Formula, Symmetry, Case, Theory, Remark, Result, experiment
ordered Sn0.25Si0.75, #160, "P dopant on a Si site (next to 3 Si and 1 Sn), under +3% of biaxial strain in the (0001) plane ({111} on the underlying cubic axes), 1 in 21", LDA, doubtful: it includes the strain energy of another functional's geometry, substitution energy 0.3 eV, -
LaTa3O9, #12, "N dopant on an O site (site 2 of 7), 1 in 18", SevenNet-0 (machine-learned potential), -, substitution energy 4.9 eV, -
zinc-blende CdS, F-43m, -, PBE, -, volume 26 Å³/atom, volume = 24.81 Å³/atom (diffraction)
B4PN3, #215, -, PBE, -, mean electron mass 0.36 m_e, -
TiMo2WGe8, #6, -, PBEsol, -, energy of formation -0.2 eV/atom, -
rock-salt NaBr, Fm-3m, "(110) surface, 6.3 Å film", r²SCAN, -, ionization energy 6.1 eV, -
Ga2NP, P3m1, "Ge substituting for P, 1 in 9", PW91, doubtful: it includes the strain energy of another functional's geometry, substitution energy 1.6 eV, -
half-Heusler TiNiSi, -, "Co dopant on a Ni site, 1 in 8", PBEsol, -, lattice constant a 5.519 Å; mean distance from the doped site to its 8 nearest neighbours 2.371 Å; change in volume per atom 0.135 %, -